First-principles data

Au (110) covered by ZrIr$_{3}$ (110), fit 4
functional: r²SCAN+rVV10
interfacial work of separation: 4.10 J m⁻²
d$_{min}$ (film–substrate): 2.78 Å
work function of ZrIr$_{3}$ minus that of Au: -1.05 eV

Zr$_{2}$Ni (110) on Sr$_{2}$ZnN$_{2}$ (001), fit 3
functional: r²SCAN+rVV10 with HSE06 band edges
remark: this method failed a lab check: a barrier's change between two metals on one substrate
electron barrier height: 0.221 eV
hole barrier height: 1.40 eV

Y$_{2}$O$_{3}$ (110) with a Nb (110) overlayer
functional: r²SCAN+rVV10
remark: this method failed a lab check: a work of adhesion's change between two substrates
interfacial work of separation: 1.59 J m⁻²
W$_{adh}$ (upper limit 2 × metal surface energy): 1.59 J m⁻²
wetting angle: 111 degrees

bilayer with BiI$_{3}$ on top of phosphorene
functional: HSE06 with r²SCAN's spin-orbit shift
theoretical band gap E$_{g}$ of phosphorene: 1.55 eV
theoretical band gap E$_{g}$ of BiI$_{3}$: 2.16 eV

WSe$_{2}$ (0001) with a Ba$_{2}$ZnN$_{2}$ (110) overlayer
functional: r²SCAN+rVV10 with HSE06 band edges
E$_{v}$(Ba$_{2}$ZnN$_{2}$) - E$_{v}$(WSe$_{2}$): 0.693 eV
E$_{c}$(Ba$_{2}$ZnN$_{2}$) - E$_{c}$(WSe$_{2}$): 0.461 eV

CuCdGaS$_{3}$ (#8)
functional: r2SCAN
modulus of rigidity (G): 28 GPa
elastic modulus: 74 GPa

MoN (P63/mmc)
functional: r2SCAN
bulk modulus: 372 GPa
experimental value: MoN (hexagonal delta, P63mc): bulk modulus = 335 GPa (powder, synchrotron XRD in diamond-anvil cell)

Ca4N2S (Pnma)
functional: r²SCAN+rVV10
formation energy per atom: -1.47 eV per atom

As$_{2}$O$_{5}$ (100) covered by GaP (100)
functional: r²SCAN+rVV10
interfacial work of separation: 1.64 J m⁻²
d$_{min}$ (film–substrate): 1.88 Å
interface dipole potential: -0.699 eV

LaPt$_{2}$Al$_{5}$ (#71)
functional: r2SCAN
mass of Mg taken up in step 1 relative to initial sample mass: 2.1 %

A15 V3Si (Pm-3n)
functional: r2SCAN
modulus of rigidity (G): 87 GPa
elastic modulus: 228 GPa
experimental value: Young's modulus = 213 GPa (ultrasonic)

SrHfO$_{3}$ (001) with a Pb (111) overlayer
functional: r²SCAN+rVV10
equilibrium interfacial distance d$_{0}$: 2.53 Å